Computed values

Q: What does PBEsol give for CsKBe2Br6 (space group #8) ((100)-plane biaxial strain: +1.5%, cell clamped out of plane)?
A: The E_strained − E_unstrained is 1.512 meV atom⁻¹ and the mean in-plane stress σ∥ (positive = tensile) is 0.483 GPa.

Task: estimate the PBEsol result for WNi2Pd2 (space group #8).
Answer: computed bandgap 0.00 eV

Q: What does LDA give for bcc Nb ((001) plane strained biaxially by +2%)?
A: The N(E) within ~0.2 eV of EF is 1.518 states/eV per atom, the average Fermi velocity is 5.517 10⁵ m/s, the E_strained − E_unstrained is 9.229 meV atom⁻¹ and the mean in-plane stress σ∥ (positive = tensile) is 3.818 GPa.

Task: estimate the PBEsol result for B2CTe (space group #122).
Answer: VRH shear modulus G 144.0 GPa, polycrystalline Young's modulus (Hill) 339.1 GPa, elastic stiffness c11 343.4 GPa, elastic stiffness c12 62.98 GPa, elastic stiffness c13 111.7 GPa and elastic stiffness c33 318.2 GPa

Q: What does r2SCAN give for TiSnPt2S7Te (space group #8)?
A: The average distance between Sn and its 6 nearest neighbours is 2.627 Å and the average distance between Ti and its 6 nearest neighbours is 2.459 Å.

Q: What does PBEsol give for YInGaAlP4 (space group Pm)?
A: The electron band mass is 0.18 m_e.

Q: What does HSE06 give for Ti2Pb (space group #63) (remark: doubtful: it relaxed to a cell whose proportions differ from the given one's by over 8%)?
A: The bulk elastic modulus is 112 GPa.

Task: estimate the PBEsol result for SrLa2TiO6 (space group R-3) (remark: doubtful).
Answer: electron band mass 1.85 m_e

Q: What does v2-sregTM give for AgGa3As2Te2 (space group P-4m2)?
A: The computed lowest direct band-gap energy E_dir is 0.210 eV.

Task: estimate the r2SCAN0 result for CsOsF6 (space group #148) (under uniaxial strain of -3% in the [1-100] direction).
Answer: largest local magnetic moment (spin contribution) 2.397 μB

Q: What does PBEsol give for Al5P3As2 (space group #44)?
A: The direction-averaged hole mass mh (harmonic mean) is 0.329 m_e, the VRH shear modulus G is 43.21 GPa, the polycrystalline Young's modulus (Hill) is 110.0 GPa, the isotropic Poisson ratio (VRH) is 0.273 and the calculated Vickers hardness (empirical relation) is 6.525 GPa.

Task: estimate the r2SCAN+rVV10 result for SrAu5 (space group #216) (remark: doubtful).
Answer: N(E) within ~0.2 eV of EF 0.339 states/eV per atom

Q: What does r2SCAN give for CuNiO2 (space group C2/m) (-0.5% biaxial strain in the (001) plane) (remark: doubtful)?
A: The a-axis length is 5.395 Å, the b-axis lattice constant is 2.806 Å, the lattice constant c is 5.580 Å, the ρ is 6.757 g/cc, the mean distance to the closest neighbouring atom is 1.982 Å and the minimum first-shell coordination distance d_min of Cu is 1.963 Å.

Task: estimate the HSE06 result for Au3Sn (space group #59).
Answer: computed bandgap 0.00 eV

Q: What does PBEsol on HSE06 bands + SOC give for gamma-InSe (space group #160) (under uniaxial strain of -1.5% in the [1-100] direction)?
A: The electron mobility averaged over all directions at 300 K is 1018 cm²/(V s), the μe along the stress axis at 300 K is 852.0 cm²/(V s), the μn (⊥ stress, avg., 300 K) is 1100 cm²/(V s), the hole mobility μh at 300 K (averaged over directions) is 113.9 cm²/(V s), the μh along the stress axis at 300 K is 33.26 cm²/(V s) and the mean hole mobility transverse to the applied stress at 300 K is 154.2 cm²/(V s).
As measured, InSe (R3m) has an electron mobility of 1390 cm²/(V s) (3.2e+14 carriers per cm³, in the basal plane, 295 K, Hall mobility, Hall effect). As measured, unstrained InSe (phase not stated) has a hole mobility of 5 cm²/(V s).

Task: estimate the HSE06 result for LuB6 (space group #221).
Answer: mean atomic volume 9.6 Å³ per atom

Q: What does r2SCAN give for NbVRe2 (space group Fm-3m)?
A: The ρ is 14.24 g/cc, the mean distance to the closest neighbouring atom is 2.694 Å, the a-axis length is 6.221 Å and the mean bond length between the Re site and its 8 nearest neighbours is 2.694 Å.

Q: What does HSE06 give for TiAlC2 (space group #123)?
A: The lowest zone-centre optic mode frequency (negative when imaginary) is 238.3 cm^-1.

Q: What does HSE06 give for MgPtZnIn (space group F-43m) (remark: without LO-TO splitting)?
A: The maximum zone-center phonon frequency (no LO-TO splitting) is 237 cm^-1.

Task: estimate the r2SCAN+rVV10 result for ScTaTi2P2 (space group #107).
Answer: mean atomic volume 15.5 Å³ per atom

Task: estimate the r2SCAN result for ScHf3Ti2 (space group #38).
Answer: average distance between Hf and its 12 nearest neighbours 3.093 Å

Q: What does BLYP give for MnFeNiGa (space group #216)?
A: The N(E) within ~0.2 eV of EF is 0.659 states/eV per atom, the average Fermi velocity is 1.641 10⁵ m/s, the spin polarization ratio near the Fermi energy is 76.70 % and the largest local magnetic moment (spin contribution) is 2.857 μB.

Q: What does PBEsol give for MoPdNi2Ge2 (space group P4mm) (-0.5% uniaxial strain along [001])?
A: The lowest zone-centre optic mode frequency (negative when imaginary) is 99.42 cm^-1.

Q: What does PBEsol give for BaSrO4 (space group #65) ((100)-plane biaxial strain: +1%, cell clamped out of plane)?
A: The computed bandgap is 2.43 eV.